First-principles data

LDA predicts that Pb2SnSSe2 (space group P3m1) (remark: doubtful: the gap is so narrow that the bands may be crossed or inverted) has a calculated energy gap of 0.12 eV.

PBEsol gives Ru<sub>2</sub>LaP<sub>2</sub> (101) (space group I4/mmm, tetragonal) (7.5 Å thick film) a calculated energy gap of 0.00 eV. As measured, bulk Ru2LaP2 (I4/mmm) has a band gap of 0 eV (a metal, no gap).

PBE+D3(BJ) gives Sn<sub>3</sub>SSe<sub>5</sub> (space group Cm, monoclinic) a calculated energy gap of 0.46 eV. When Sn3SSe5 (alloy, P-3m1) is measured, the optical gap is 1.41 eV (300 K, piezoreflectance).

PBE+D3 gives a sheet of Bi3SbTe6 (space group Cm) (2 layers) a calculated energy gap of 0.56 eV.

HSE06 predicts that Pb<sub>3</sub>SSe<sub>2</sub> (space group Immm, orthorhombic) has a calculated energy gap of 0.87 eV.

PBE+D3(BJ) gives Li<sub>2</sub>SiO<sub>3</sub> (110) (space group Cmc2<sub>1</sub>, orthorhombic) (13.7 Å thick film) a calculated energy gap of 4.44 eV.

HSE06@PBE gives rhombohedral InSe a calculated energy gap of 1.00 eV. In experiments on it, the band gap is 1.29 eV (γ).

PBE+D3(BJ) gives Hg<sub>2</sub>MgS<sub>2</sub>Se (space group P3m1, trigonal) (remark: doubtful: so small a gap may close between the k-points) a calculated energy gap of 0.03 eV.

r2SCAN predicts that a free-standing 2D crystal of VRhSn<sub>2</sub>Te<sub>6</sub> has a calculated energy gap of 0.19 eV.

RPBE gives Nb<sub>2</sub>CN (100) (space group C2/m, monoclinic) (13.4 Å thick film) a calculated energy gap of 0.00 eV.

GW (G₀W₀@PBE) predicts that half-Heusler NiTiSi has a calculated energy gap of 1.06 eV.

LDA predicts that the (11-20) surface of PtTe2 (space group P-3m1) (4.1 Å film) has a calculated energy gap of 0.00 eV. Experimentally, PtTe2 (1T monolayer, P-3m1) has a band gap of 0.51 eV (monolayer, film, scanning tunneling spectroscopy).

PBE predicts that B1 HoN (001) (4.8 Å thick film) has a calculated energy gap of 0.00 eV. Experiment gives HoN (Fm-3m) a smallest direct gap of 1.48 eV (film, optical spectroscopy).

PBE+D3(BJ) gives SbNbO<sub>4</sub> (space group Pmn2<sub>1</sub>, orthorhombic) a calculated energy gap of 2.59 eV. Measurements on SbNbO4 (Pna21) find a band gap of 3.1 eV (powder, diffuse reflectance).

B3LYP gives Al<sub>2</sub>In<sub>2</sub>SSe<sub>3</sub> (space group P3m1, trigonal) a calculated energy gap of 2.21 eV.

r2SCAN predicts that Y<sub>2</sub>SeTe<sub>2</sub> (space group Amm2, orthorhombic) has a calculated energy gap of 0.91 eV.